GAM predicts that a neutral Cr vacancy defect (Va_Cr) (site 2 of 3) in Ta₃VCr₇Al [No. 156] (36-atom cell) has a N(E) within ~0.4 eV of E_F of 0.949 states/eV per atom.
N12 gives Au replacing In (AuIn) in Mg₅Zn₂In [No. 69] (1 in 4) a N(E) within ~0.4 eV of E_F of 0.359 states/eV per atom.
DFT (PBEsol) gives Sb replacing Ni (SbNi) in NiB [No. 63] (1 in 12) a N(E) within ~0.4 eV of E_F of 0.458 states/eV per atom.
MS-PBEl predicts that BaRuO3 [Imma] has a N(E) within ~0.4 eV of E_F of 0.366 states/eV per atom, a spin polarisation near the Fermi level of -27.51 % and a max. atomic spin moment m_s of 1.287 μ_B.
OFR2 predicts that Co₂FeAl [No. 225] has a N(E) within ~0.4 eV of E_F of 0.287 states/eV per atom, a spin polarisation near the Fermi level of 41.77 % and a max. atomic spin moment m_s of 2.756 μ_B. Experiment gives CoFe0.5Al0.5 (Pm-3m) an ordered moment of 2.68 μB (film, 10 nm, for Fe, 300 K, XMCD sum rules).
HISS predicts that Nb replacing Ta (NbTa) in Ti₃TaC₂N₂ [No. 166] (1 in 4) has a N(E) within ~0.4 eV of E_F of 0.281 states/eV per atom.
DFT (r2SCAN) gives Bi substituting for W (site 3 of 3) in HfW3N2 [P4mm] (4.17% Bi) a N(E) within ~0.4 eV of E_F of 0.283 states/eV per atom.
vdW-DF3-opt1 predicts that Nb replacing Ta (NbTa) (12-fold site) in Ta₃B₂ [No. 127] (1 in 24) has a N(E) within ~0.4 eV of E_F of 0.291 states/eV per atom.